Simulation summary

At the HSE06@PBE level, a free-standing 2D crystal of Sb$_2$S$_3$ (antimony trisulfide) (R-3m, #166) (3L) shows an ionization energy of 5.70 eV.

Experiment gives GaN (P63mc) an ionisation energy of 7.5 eV (p-type; sum of electron affinity and band gap). At the PBEsol level, the (110) surface of cubic gallium nitride (9.5 Å thick film) shows an ionization energy of 5.83 eV.

At the PBEsol level, the (010) surface of ordered In$_{0.4}$Ga$_{0.6}$As (Cm, #8) (6.2 Å thick film) shows an ionization energy of 4.97 eV.

According to PBEsol, the (010) surface of RbAlO$_2$ (rubidium aluminate) (Pna2$_1$, #33) (8.0 Å thick film) has an ionization energy of 4.62 eV.

At the PBEsol level, the (110) surface of Li$_2$ClF (P4/mmm, #123) (11.9 Å thick film) (remark: doubtful: the cells may differ in a second way, such as a distortion that only some of them made, so their differences needn't come from the stated change) shows an ionization energy of 7.47 eV.

Experimentally, GaSe (phase not stated) has an ionisation energy of 5.4 eV. At the rev-vdW-DF2 level, a free-standing 2D crystal of δ-gallium selenide (4L) shows an ionization energy of 5.46 eV.

At the HSE06 level, a free-standing 2D crystal of ordered Hf$_{0.75}$Ti$_{0.25}$S$_2$ (P-3m1, #164) (1L) shows an ionization energy of 6.75 eV.

At the HSE06@PBE level, the (11-20) surface of HfSiC$_2$ (R3m, #160) (6.6 Å thick film) shows an ionization energy of 4.16 eV.

At the RPBE level, the (100) surface of Li$_2$GeO$_3$ (lithium metagermanate) (Cmc2$_1$, #36) (9.6 Å thick film) shows an ionization energy of 6.04 eV.

At the vdW-DF-cx level, the (001) surface of K2NiF4-type barium orthostannate (13.3 Å thick film) shows an ionization energy of 3.51 eV.

At the PBEsol level, the (001) surface of anhydrite-type NaO$_4$Cl (14.2 Å thick film) shows an ionization energy of 7.62 eV.

When WS2 (R3m) is measured, the ionisation energy is 5.74 eV (film, 1 layer). At the optB88-vdW level, a free-standing 2D crystal of WS$_2$ (tungsten disulfide) (P6$_3$/mmc, #194) (2L) shows an ionization energy of 5.54 eV.

According to PBE+D3, a sheet of BiSbSeTe2 (R3m) (2 layers) (remark: doubtful) has an ionization energy of 4.97 eV.

According to HSEsol, the (110) surface of nantokite (copper(I) chloride) (9.6 Å thick film) (remark: doubtful: the cells may differ in a second way, such as a distortion that only some of them made, so their differences needn't come from the stated change) has an ionization energy of 6.55 eV.

At the PBE level, the (0001) surface of phenacite-type germanium nitride (4.7 Å thick film) shows an ionization energy of 6.11 eV.

In the lab, MoS2 (2H monolayer, P63/mmc) shows an ionisation energy of 6.02 eV (monolayer, UPS). At the HSE06@PBE level, a sheet of 3R-MoS2 (R3m) (3 layers) (remark: doubtful) shows an ionization energy of 5.33 eV.

According to PBE, a free-standing 2D crystal of 3R-MoSSe (2L) (remark: doubtful) has an ionization energy of 4.40 eV.

Measurements on LiF (Fm-3m) find an ionisation energy of 12 eV (approximate value, top of F 2p valence band). According to MS2, the (001) surface of LiF (Fm-3m) (17.6 Å film) has an ionization energy of 7.88 eV.

As measured, the (110) surface of InSb (F-43m) has an ionisation energy of 4.77 eV (single crystal, (110) face, 300 K, p-type, 5e14 cm-3, photoelectric emission). At the LDA level, the (110) surface of zinc-blende InSb (F-43m) (7.0 Å film) shows an ionization energy of 4.83 eV.

According to PBEsol, the (110) surface of ZnSnSb2 (I-42d) (8.9 Å film) has an ionization energy of 4.52 eV.

According to vdW-DF-cx, the (11-20) surface of CsRbClI (R3m, #160) (5.1 Å thick film) has an ionization energy of 5.12 eV.

Experimentally, AlN (P63mc) has an ionisation energy of 9.5 eV (air-exposed epitaxial film, unchanged after sputter and anneal, synchrotron ARUPS). At the LDA level, the (001) surface of AlN (aluminum nitride) (Fm-3m, #225) (12.2 Å thick film) shows an ionization energy of 4.94 eV.

According to LDA, a free-standing 2D crystal of Bi$_2$Br$_2$ClI$_3$ (remark: doubtful) has an ionization energy of 6.99 eV.

At the PBE level, a free-standing 2D crystal of WSeTe (P6$_3$mc, #186) (2L) (remark: doubtful) shows an ionization energy of 5.28 eV.

At the r²SCAN level, the (0001) surface of Sc2O3 (P-3m1) (5.5 Å film) shows an ionization energy of 7.41 eV.

At the PBE level, a sheet of B2CS (remark: doubtful) shows an ionization energy of 4.71 eV.

At the SCAN level, the (010) surface of Al$_2$GaAs$_3$ (Imm2, #44) (6.1 Å thick film) shows an ionization energy of 5.42 eV.

Measurements on GeSe (orthorhombic (GeS-type, Pnma)) find an ionisation energy of 5.47 eV (photoemission). According to SCAN, a free-standing 2D crystal of orthorhombic germanium selenide (1L) has an ionization energy of 4.63 eV.

According to RPBE, the (110) surface of ordered Mg$_{0.75}$Zn$_{0.25}$S (P4/mmm, #123) (12.7 Å thick film) has an ionization energy of 4.97 eV.

According to HSE06, a free-standing 2D crystal of PdPtBrCl$_3$ has an ionization energy of 7.18 eV.

According to rSCAN, a free-standing 2D crystal of HfSeTe has an ionization energy of 4.91 eV.

At the LDA level, the Si$_{\mathrm{B}}$ defect in a sheet of BN (boron nitride) (in-plane ε$_{xx}$ = ε$_{yy}$ = +1.6%, 1/16 substitution) shows an ionization energy of 4.56 eV.